| formula | space group | case | method | remark | result | observed |
|---|---|---|---|---|---|---|
| MgNbO$_4$ | P$\bar{1}$ | - | r²SCAN+rVV10 | - | density 4.09 g/cm³; energy above competing phases 130 meV/atom; cohesive energy 5.98 eV/atom | - |
| Sr$_3$As$_4$ | Fdd2 | - | DD-r²SCANH with spin-orbit coupling | - | theoretical band gap 1.3 eV | - |
| Cu$_8$In$_4$Al$_4$Te$_{15}$S | P1 | - | HSEsol | - | net magnetic moment 0.0 μB per atom | - |
| CaAu | Cmcm | - | r²SCAN+rVV10 | - | shear modulus 21 GPa; Young's modulus 57 GPa | - |
| face-centered tetragonal indium | - | (103) facet | r²SCAN | - | work function 4.0 eV | In (I4/mmm): work function 4.12 eV |
| Ca$_3$Pt$_2$Ga$_2$ | Pbcm | (110) facet | r²SCAN | - | surface energy 0.9 J/m² | - |
| ZrTa2C3 | Immm | - | r²SCAN | - | shear modulus 215 GPa; Young's modulus 522 GPa | - |
| CaCuSn3 | I4mm | (110) surface | r²SCAN | - | surface energy 0.5 J/m² | - |
| Ag$_2$AlBS$_4$ | I$\bar{4}$ | - | r²SCAN | - | electronic permittivity by r2SCAN 6.06 | - |
| PbSb2O6-type calcium metaantimonate | - | Ag$_{i}$ center | the study of a defect (r²SCAN, against HSE06's band edges, with one trapped carrier's self-interaction removed) | - | defect's formation energy in mid-gap, under the growth that favours it 1.80 eV; mid-gap cost of interstitial Ag from its element 1.80 eV | - |
| Mg4MnTe4Se | I-4 | - | r²SCAN+rVV10 | - | volume 31 Å³ per atom | - |
| Zn$_2$SnO$_4$ (zinc orthostannate) | P4$_1$22 | - | HSE06 | - | theoretical least direct gap 3.26 eV | - |
| Sc$_2$TiPt$_3$ | Immm | - | r²SCAN+rVV10 | - | density 11.52 g/cm³; energy above competing phases -7 meV/atom; cohesive energy 6.49 eV/atom; states at Fermi level 0.44 per eV per atom | - |
| Ba$_8$Sr$_7$MgTi$_{16}$O$_{48}$ | I4/mmm | (100) facet | r²SCAN | perhaps lowered by a distortion | surface energy 1.5 J/m² | - |
| YBi3O6 | R-3 | - | r²SCAN+rVV10 | - | volume 17 Å³ per atom | - |
| YRhO$_3$ | Pnma | (011) facet | r²SCAN | may be polar | surface energy 2.1 J/m² | - |
| Ni$_8$ZnSi$_2$ | Immm | - | r²SCAN | - | volume 11 Å³ per atom | - |
| Mn$_3$Fe | P1 | - | r²SCAN | - | shear modulus 57 GPa; Young's modulus 137 GPa | - |
| MgPd | P4/mmm | - | revTPSS | - | density 6.96 g/cm³; states at Fermi level 0.25 per eV per atom | - |
| TiRhGe | Pnma | (101) facet | r²SCAN | - | work function 4.2 eV | - |
| Mg$_3$HgTe$_4$ | P$\bar{4}$3m | (100) facet | r²SCAN+rVV10 | - | surface energy 0.6 J/m² | - |
| 2H-gallium(II) sulfide | - | neutral V$_{S}$ center, sulfur chemical potential at its upper limit | r²SCAN+rVV10 | - | formation energy 3.2 eV | - |
| NiVTe$_2$ | Pmna | - | r²SCAN+rVV10 | - | net magnetic moment 0.0 μB per atom | - |
| YRuGa$_3$ | Pm$\bar{3}$m | - | r²SCAN+rVV10 | - | net magnetic moment 0.0 μB per atom | - |
| MgScSe$_2$ | P4/mmm | (110) facet | r²SCAN | - | work function 2.7 eV | - |
| NaTbP$_2$S$_6$ | P$\bar{1}$ | - | r²SCAN | - | density 3.18 g/cm³; energy above competing phases -33 meV/atom | - |
| Sr$_{16}$MnCr$_7$Sb$_8$O$_{48}$ | I4/m | - | HSE06 | - | theoretical band gap 2.6 eV | - |
| Ga$_2$GeI$_8$ | C2/m | - | r²SCAN+rVV10 | - | volume 40 Å³ per atom | - |
| defect chalcopyrite cadmium thiogallate | - | - | the study of doping limits (r²SCAN, against HSE06's band edges) | - | n-type doping limit below the conduction-band bottom 0.25 eV; p-type doping limit above the valence-band top 1.03 eV; higher doping limit 1.03 eV | - |
| LaAu2 | Imma | (121) surface | GGA-PBEsol | - | surface energy 0.9 J/m² | - |
| NiPdSn$_2$ | P2$_1$/m | - | r²SCAN | - | net magnetic moment 0.0 μB per atom | - |
| beta-silicon nitride | P6$_3$/m | - | r²SCAN | - | formation energy -1.3 eV per atom | formation enthalpy -828 kJ/mol (powder, 298.15 K, fluorine combustion calorimetry) |